{"formula": "SrLi4Sb2", "sg": "No. 166", "xc": "DFT (PBEsol)", "wavenumber of the lowest-lying optical phonon at the Brillouin zone centre (negative if imaginary) [1/cm]": 65.16, "direction-averaged optical dielectric constant": 9.590, "directionally averaged lattice thermal conductivity κL at 300 K [W/(m K)]": 2.698, "lattice contribution to the thermal conductivity normal to the c axis at 300 K [W/(m K)]": 3.045, "c-axis κ_lat at 300 K [W/(m K)]": 2.005, "κl,avg (300 K, no isotope scattering) [W/(m K)]": 2.714}
{"formula": "SnTi2Ca2SiO10", "sg": "No. 5", "xc": "HSE06 hybrid DFT", "wavenumber of the lowest-lying optical phonon at the Brillouin zone centre (negative if imaginary) [1/cm]": -177.8}
{"formula": "V4CP2N", "sg": "No. 164", "xc": "DFT (PBEsol)", "wavenumber of the lowest-lying optical phonon at the Brillouin zone centre (negative if imaginary) [1/cm]": 151.7, "phonon-limited in-plane resistivity ρab at 300 K [micro-ohm cm]": 30.42, "c-axis ρe-ph at 300 K [micro-ohm cm]": 32.22, "electron-phonon coupling constant λ": 0.585, "average distance an electron travels between collisions at 300 K [nm]": 3.669}
{"formula": "Cd3Mg2S3Te2", "sg": "No. 160", "case": "uniaxially strained by -1.6% along [11-20]", "xc": "DFT (PBEsol)", "wavenumber of the lowest-lying optical phonon at the Brillouin zone centre (negative if imaginary) [1/cm]": 22.65}
{"formula": "Cu2Ni3Y", "sg": "No. 191", "case": "(0001) biaxial strain, ε = -0.75%", "xc": "HSE06 hybrid DFT", "wavenumber of the lowest-lying optical phonon at the Brillouin zone centre (negative if imaginary) [1/cm]": 41.98}
{"formula": "ZnO", "case": "uniaxially strained by +1% along [11-20]", "xc": "r2SCAN meta-GGA", "wavenumber of the lowest-lying optical phonon at the Brillouin zone centre (negative if imaginary) [1/cm]": 92.02, "directionally averaged lattice thermal conductivity κL at 300 K [W/(m K)]": 48.77, "lattice contribution to the thermal conductivity normal to the c axis at 300 K [W/(m K)]": 47.18, "c-axis κ_lat at 300 K [W/(m K)]": 51.94, "κl,avg (300 K, no isotope scattering) [W/(m K)]": 54.02, "experiment": "unstrained ZnO (P63mc): thermal conductivity = 0.6 W/(cm K), or 60 W/(m K), thermal conductivity = 42 W/(m K) (in the basal plane, 295 K, time-domain thermoreflectance), thermal conductivity = 54 W/(m K) (single crystal, along c, 300 K)"}
{"formula": "SnGeSi6", "sg": "Pmm2", "xc": "GFN1-xTB (tight binding)", "wavenumber of the lowest-lying optical phonon at the Brillouin zone centre (negative if imaginary) [1/cm]": 48.97}
{"formula": "SrRhGe2Si", "sg": "I4mm", "xc": "SevenNet-0 (machine-learned potential)", "wavenumber of the lowest-lying optical phonon at the Brillouin zone centre (negative if imaginary) [1/cm]": 67.58}